First-principles data

Calculations on β-SnAg8Se6 with HSEsol (remark: it relaxed far from the starting structure) yield a formation energy per atom of -0.23 eV atom⁻¹. In the lab, SnAg8Se6 (Pmn21) shows a formation enthalpy of -320 kJ/mol (from the EMF of concentration cells).
Calculations on perovskite lanthanum rhodate with DFT-LDA yield a formation energy per atom of -2.46 eV atom⁻¹.